First-principles data

r2SCAN predicts that magnesium nitrate (Pa-3) has a DOS effective mass m_d* of the conduction band of 41 m_0, a 300 K effective density of conduction-band states N_C of 6.6e+21 per cm³, an energy separation to the next conduction band of 0.00 eV, a m_h of 45 m_0 and an energy offset between the first and second valence bands of 0.00 eV.
r2SCAN+rVV10 gives MgHfSe3 (Cmc21) an average net Bader charge per Mg atom of 1.67 e, an average net Bader charge per Hf atom of 2.05 e and an average net Bader charge per Se atom of -1.24 e.
r2SCAN predicts that RhNiLaGe2 (I-4m2) has a CIE L* of 72, a redness (a*) of -2, a CIELAB b* (+ yellow, − blue) of 1 and a colour coordinate C* (CIELAB) of 2.
r2SCAN+rVV10 predicts that C6H8BrNO (P2_1/c) has a nearest-neighbour H–O distance of 0.99 Å, a nearest-neighbour H–N distance of 1.04 Å, a nearest-neighbour C–H distance of 1.08 Å, a nearest-neighbour C–O distance of 1.36 Å, a smallest carbon–carbon separation d_min of 1.38 Å and a nearest-neighbour H–Br distance of 2.19 Å.
r2SCAN predicts that Co2Ca2GeN (Immm) has a C44 of 20.0 GPa, a C55 of 22.2 GPa and a C66 of 63.1 GPa.
r2SCAN gives Zn3MgSr (P4_2/mmc) a formation energy of -0.2 eV atom⁻¹.
r2SCAN predicts that Ta2BS (P6_3/mmc) has a Fermi-level DOS projected onto Ta 5d orbitals (per eV per Ta atom) of 0.44, a Fermi-level DOS projected onto B 2p orbitals (per eV per B atom) of 0.074 and a Fermi-level DOS projected onto S 3p orbitals (per eV per S atom) of 0.094.
r2SCAN gives Sr2AgAu3As4 (P-4m2) an absorption cross section per unit volume of a small sphere in water from 400 to 700 nm of 17 μm²/μm³ and an absorption cross section per unit volume of a small sphere in water from 700 to 1350 nm of 8.3 μm²/μm³.
r2SCAN+U gives InVF3 (Pm-3m) a K/G of 2.71, a speed of sound (longitudinal) of 4.85 km s⁻¹, a S-wave velocity V_S of 2.41 km s⁻¹, a mean sound velocity v_m of 2.71 km s⁻¹, a Debye temperature (Θ_D) of 329 K and a minimum phonon thermal conductivity of 0.90 W/(m·K).
r2SCAN gives AlAu12Ag3 (P4/mmm) a CIE L* of 88, a redness (a*) of 9, a CIELAB b* (+ yellow, − blue) of 24 and a colour coordinate C* (CIELAB) of 26.
r2SCAN+rVV10 gives C6H9F6NdO9 (P-1) a volume per atom of 10 Å3/atom. In the lab, it shows a volume of 11.08 Å³/atom (293 K, diffraction).
r2SCAN predicts that AuRhMgY (F-43m) has an average net Bader charge per Y atom of 1.71 e, an average net Bader charge per Mg atom of 1.57 e, an average net Bader charge per Rh atom of -1.58 e and an average net Bader charge per Au atom of -1.69 e.